First-principles data

r2SCAN run on Fe9B in P63/mmc finished: ΔEf = 0.0 eV/atom
r2SCAN+rVV10 run on monoclinic ordered Cs1.75K0.25TlMnBr2Cl4 in C2 finished: ΔEf = -1.7 eV/atom
r2SCAN run on tetragonal As2O5 in P41212 finished: average volume per atom = 12 Å³ per atom [expt.: As2O5 (P212121): volume 12.07 Å³/atom (diffraction)]
r2SCAN+U run on triclinic AlInNi2O5 in P-1 finished: maximum local magnetic moment = 1.71 Bohr magnetons, magnetization = 0.00 T, energy of the lowest non-ferromagnetic order relative to the ferromagnetic state = -65 meV per magnetic atom
HSE06 run on Y2SiI2 in P-3m1 finished: calculated direct band gap = 0.95 eV
r2SCAN run on triclinic ordered BaGe0.5Si0.5P2 in P1 finished: average volume per atom = 26 Å³ per atom
r2SCAN run on tetragonal PbW3 in P4/mmm finished: ΔEf = 0.2 eV/atom
HSE06 fit to orders run on bixbyite O3Ti2 in Ia-3, transition: Curie finished: Weiss temperature θ from exchange constants fitted to HSE06 spin-configuration energies = 19 K
r2SCAN+D4 run on triclinic C16H2O6N16Se18S2 in P-1 finished: shear modulus of elasticity = 3 GPa, E-modulus = 9 GPa
r2SCAN run on monoclinic O5Pd2TiTl in P21/c finished: ΔEf = -1.5 eV/atom
HSE06 run on tetragonal La3MnO3PTe in P4/nmm finished: maximum local magnetic moment = 4.10 Bohr magnetons, magnetization = 0.00 T
r2SCAN+rVV10 run on rhombohedral CuNi4Se5 in R3m finished: maximum local magnetic moment = 1.14 Bohr magnetons, magnetization = 0.02 T, magnitude of the spin polarisation of the Fermi-level density of states = 19 %
r2SCAN+U run on tetragonal AgF6FeRb in I-4m2 finished: shear modulus of elasticity = 27 GPa, E-modulus = 70 GPa
r2SCAN run on triclinic H11N30ReSi18 in P1 finished: crystal density = 3.05 g/cm³, signed distance to the hull of all other phases (positive above) = 74 meV atom⁻¹, cohesive energy per atom = 5.28 eV/atom
r2SCAN run on Ba3Sb2P4 in P21 finished: crystal density = 4.69 g/cm³, signed distance to the hull of all other phases (positive above) = 54 meV atom⁻¹, cohesive energy per atom = 3.67 eV/atom
r2SCAN run on tetragonal AgSiTa3 in P4/mbm finished: net magnetization = 0.0 μ_B/atom
r2SCAN+rVV10 run on K3Ag3P2 in R-3m, (0001) surface finished: ionization potential = 2.5 eV
r2SCAN run on triclinic BaCrMoTe4 in P-1 finished: maximum local magnetic moment = 3.13 Bohr magnetons, magnetization = 0.00 T, magnitude of the spin polarisation of the Fermi-level density of states = 0.00 %, energy of the lowest non-ferromagnetic order relative to the ferromagnetic state = -8 meV per magnetic atom
r2SCAN run on tetragonal InN5Y4 in I4/mmm finished: ΔEf = -1.5 eV/atom
HSE06+D3 run on monoclinic Ag3CuSTe in P21 finished: average volume per atom = 19 Å³ per atom
PBEsol+DMFT at 600 K with J = 0 eV and a fixed double counting, paramagnetic run on hexagonal Co3Pd2V in P-62m, j: 0.0, double counting: fixed, bands: pbesol, kelvin: 600 finished: PM-state E_gap (DMFT) = 0.0 eV, DMFT mass renormalization = 1.53, electronic specific heat coefficient γ per formula unit from dynamical mean-field theory = 31.3 mJ/(mol K²), largest screened local moment along one axis from paramagnetic DMFT = 0.23 Bohr magnetons, largest DMFT instantaneous on-site magnetic moment (z component) = 1.59 Bohr magnetons
r2SCAN+rVV10 run on monoclinic Al2O5Sn in C2/c finished: average volume per atom = 10 Å³ per atom
HSE06 run on orthorhombic Ge4H6N2S9Zn in I212121 finished: calculated bandgap = 3.7 eV
r2SCAN run on La5Cu4GaAl15 in I4mm finished: net magnetization = 0.0 μ_B/atom